Simulation summary

## Hg3Zn3STe5 (P3m1), Cu atom occupying a Zn lattice site (site 2 of 3), 11.1% Cu-doped
r2SCAN results
computed gap between filled and empty levels: 0.000 eV

## Ag4PdCuSn2 (Pm), Au atom occupying a Pd lattice site, substitution level 1/4
PET-MAD-S 1.6 (machine-learned potential) results
substitution energy: 0.54 eV

## rhombohedral germanium selenide (R3m)
PBEsol results
energy of formation: -0.26 eV/atom
measured: GeSe (Pnma): formation enthalpy = -50.3 kJ/mol (298.15 K, fluorine combustion calorimetry)

## RhCoPt2 (C2/m), (010) facet, slab thickness = 8.1 Å
PBEsol results
surface energy: 2.45 J/m2

## ZrTiO4 (I-4m2)
rigid-ion Morse (force field) results
elastic Debye temperature: 597.3 K

## AgPb (Pm-3m)
LDA results
density of states within about 0.4 eV of the Fermi level: 0.385 states/eV per atom

## KMg3ZnAsO3 (Amm2), Si atom occupying an As lattice site, substitution level 1/4
PBE results
net spin moment of the cell: 1.001 μB
largest spin moment on one atom: 0.209 μB

## Pb2HfTiO6 (I4/m)
HSEsol results
computed band gap: 3.47 eV

## Cs4Sb3As3 (Cm)
PBE results
volume: 47.4 Å³/atom

## NiAl (C2/m), (100) surface, 21.4 Å film
r2SCAN results
mean distance to the nearest neighbour: 2.430 Å
distance between the film's outermost nuclei: 19.76 Å
shortest distance between two atoms: 2.385 Å

## MgNSe3 (R-3), sheet, 2-layer stack
PBE+D3(BJ) results
computed band gap: 0.00 eV

## PdNiGe2 (Pmn21), (100) surface, 5.3 Å film
PBEsol results
density of states within about 0.2 eV of the Fermi level: 0.461 states/eV per atom

## Ge3Si3N8 (P-6), neutral Ge-on-Si antisite, 28-atom cell
HSE06@PBE results
computed widest gap near the Fermi level: 4.747 eV
computed gap between filled and empty levels: 4.747 eV

## HgCd3S3Se (P3m1), neutral Cd self-interstitial, supercell size: 32 atoms, reference: pure elements
MACE-MPA-0+D3(BJ) (machine-learned potential) results
defect formation energy: 0.95 eV

## KCaCO3F (P-6m2), (11-20) facet, slab thickness = 12.9 Å
r2SCAN results
computed band gap: 4.68 eV

## wurtzite zinc selenide (P6_3mc), (10-10) facet, slab thickness = 13.8 Å
PBEsol results
surface energy: 0.37 J/m2
measured: ZnSe (F-43m): surface energy = 0.6 J/m² ((110) face, fracture energy, fracture experiments)

## beta-brass (CuZn) (Pm-3m), (110) facet, slab thickness = 8.2 Å
PBE results
remark: doubtful
density of states within about 0.2 eV of the Fermi level: 0.285 states/eV per atom

## HfSiC2, (11-20) film, ~10 Å thick, indexed on the ordered crystal's axes, outermost Hf replaced by Ti
r2SCAN results
computed band gap: 0.75 eV

## TiReSi (P-62m)
PBE results
density of states within about 0.2 eV of the Fermi level: 0.248 states/eV per atom

## FeCo3, (001) film, about 8 Å thick ({111} on the underlying cubic axes), with Cu for the outermost Fe
rSCAN results
density of states within about 0.2 eV of the Fermi level: 0.868 states/eV per atom
spin polarisation near the Fermi level: -66.30 %
largest spin moment on one atom: 1.946 μB

## Hf5Co4Ni (P4/mmm)
LDA results
remark: doubtful: it includes the strain energy of another functional's geometry
energy of formation: -0.45 eV/atom

## Mg2CaCl6 (C2/m)
r2SCAN+D3(BJ) results
mean spacing of the layers: 5.777 Å

## dicopper antimonide, (100) film, thickness ≈ 8 Å, Au substituted for the outermost Cu
PBE results
work function: 4.45 eV

## RbCdHg3As3 (Pmm2)
MACE-MPA-0 (machine-learned potential) results
remark: doubtful: it relaxed to a cell whose proportions differ from the given one's by over 8%
bulk modulus: 25 GPa

## WCTe (Cmc2_1), sheet, 1-layer slab
PBEsol results
density of states within about 0.2 eV of the Fermi level: 0.447 states/eV per atom

## As4P3Br3 (Cm), sheet, 2-layer stack
PBEsol+D3 results
computed band gap: 0.62 eV

## La2TaNbO8 (P2)
MACE-MPA-0 (machine-learned potential) results
energy of formation: -3.35 eV/atom

## Sn2GeSi (R3m), (11-20) facet, H-capped slab of thickness 4.3 Å
PBEsol results
computed band gap: 1.65 eV

## hcp cobalt (P6_3/mmc)
PBE results
resistivity times mean free path, ρλ (mean over directions): 6.208 10⁻¹⁶ Ω m²
resistivity times mean free path, ρλ (in the basal plane): 7.222 10⁻¹⁶ Ω m²
resistivity times mean free path, ρλ (along c): 4.848 10⁻¹⁶ Ω m²
measured: Co (P63/mmc): product of resistivity and mean free path = 12.2 10⁻¹⁶ Ω m² (film, by Fuchs' model, Fuchs-Sondheimer fit of resistivity against thickness)

## Nb2GeSe (Imm2), (100) facet, slab thickness = 5.2 Å
PBE+SOC results
computed band gap: 0.00 eV

## HfSn3S8 (P-3m1), sheet, 1-layer slab
HSE06@PBE results
computed smallest direct gap: 1.905 eV

## Ge6Si (C2/m), neutral Ge vacancy defect (site 6 of 6), 56-atom simulation cell, Si-rich chemical potentials
PW91 results
remark: doubtful: it includes the strain energy of another functional's geometry
defect formation energy: 2.01 eV